First-principles data

| Compound | Space group | Case | experimental value | Functional | Remark | Result |
|---|---|---|---|---|---|---|
| MgZnSe$_{2}$ | P$\bar{4}$m2 | +0.5% isotropic strain within the (100) plane | - | PBEsol | - | harmonic average of the effective mass of holes over crystal directions 0.332 m_0 |
| NiCu$_{7}$ | C2/m | - | - | PBEsol | - | ΔH$_{f}$ 0.00 eV per atom |
| zincochromite (ZnCr$_{2}$O$_{4}$) | - | +2.4% isotropic strain within the (001) plane | - | r²SCAN | not the ground state | largest local magnetic moment (spin contribution) 2.453 μ_B; E$_{strain}$ 9.737 meV/atom; average in-plane stress (σ$_{xx}$ + σ$_{yy}$)/2 (tensile > 0) 6.202 GPa |
| KCl | P6$_{3}$/mmc | - | KCl (Fm-3m): volume = 31.15 Å³/atom (diffraction) | PBE | - | average volume per atom 39.8 Å³/atom |
| wurtzite InN | - | +2.4% strain applied along the [0001] axis | unstrained InN (P63mc): volume = 15.39 Å³/atom (diffraction) | PBEsol+D3(BJ) | - | average volume per atom 15.4 Å³/atom |
| Ga$_{3}$Al$_{3}$N$_{2}$As$_{4}$ | P3m1 | - | - | MACE-MPA-0 (machine-learned potential) | - | c$_{44}$ 31.86 GPa |
| TiNiAl$_{2}$ | Fm$\bar{3}$m | - | - | r²SCAN | doubtful | average volume per atom 13.9 Å³/atom |
| HfPtS2Se2 | P2/m | on the lattice of TiPtS2Se2 | - | LDA | - | computed band gap 0.00 eV |
| Sr$_{2}$CaHf$_{2}$O$_{7}$ | I4mm | - | - | PBE | - | computed band gap 3.60 eV |
| B$_{5}$P$_{3}$As$_{2}$ | R3m | +1% isotropic strain within the (0001) plane | - | MACE-MPA-0 (machine-learned potential) | - | average volume per atom 12.8 Å³/atom |
| B6N5P | Cm | - | - | PBE | - | ΔH$_{f}$ -0.73 eV per atom |
| Co3Pt2Pd | P4/mmm | - | - | SevenNet-l3i5 (machine-learned potential) | - | average volume per atom 13.5 Å³/atom |
| Nb$_{3}$W$_{2}$Mo | P3m1 | -0.8% strain applied along the [11$\bar{2}$0] axis | - | LAK | - | density of states within about 0.2 eV of the Fermi energy 0.693 states/eV per atom |
| RuCoNi2Si8 | P2/m | +2.4% biaxial strain in the (001) plane | - | PBE | - | d$_{max}$ from Ni to its first coordination shell 2.432 angstrom; out-of-plane strain ε$_{⊥}$ for the (001) orientation -1.967 % |
| Ba$_{3}$ZrTi$_{2}$O$_{9}$ | P4/mmm | - | - | HSE06 | - | computed band gap 3.20 eV |
| MgGaAlSe$_{4}$ | I$\bar{4}$ | at a pressure of 4 GPa | - | r²SCAN | - | harmonic average of the effective mass of holes over crystal directions 1.047 m_0 |